Compound	Symmetry	Method	Remark	Theoretical band gap [eV]	observed
tantalum carbosulfide	#160	PBE	-	0.00	-
IO4PbRe	#146	HSE06	-	3.35	-
monoclinic NaSbS2	C2/c	HSE06	-	1.56	optical gap = 1.73 eV (at room temperature, by diffuse reflectance, on a powder)
perovskite cesium calcium hydride	-	r2SCAN+rVV10	-	3.57	-
lutetium cobalt boride (LuCo4B4)	#86	r2SCAN	-	0.00	-
antifluorite potassium oxide	-	r2SCAN	-	2.25	-
lithium aluminum rhenium oxide (Li2AlReO6)	#146	HSE06	-	3.45	-
potassium thallium oxide (KTlO2)	#166	HSE06	-	2.08	-
KMgBr3	Cmcm	HSE06	-	4.88	-
As3ClO12Sr5	#176	r2SCAN	-	4.87	-
Bi2Po3	#164	HSE06	-	0.22	-
magnesium palladium indium silicide (MgPd5In3Si)	#160	PBEsol	-	0.00	-
B3Na3O9Sm2	#46	HSE06	4f levels left out	5.64	-
dicesium disulfide	#71	r2SCAN	-	2.01	-
chalcopyrite copper gallium sulfide	#122	HSE06	-	2.15	band gap = 2.49 eV (chalcopyrite, direct)
orthorhombic lead(II) oxide	-	HSE06	-	3.06	band gap = 2.8 eV (massicot (β), approximate value)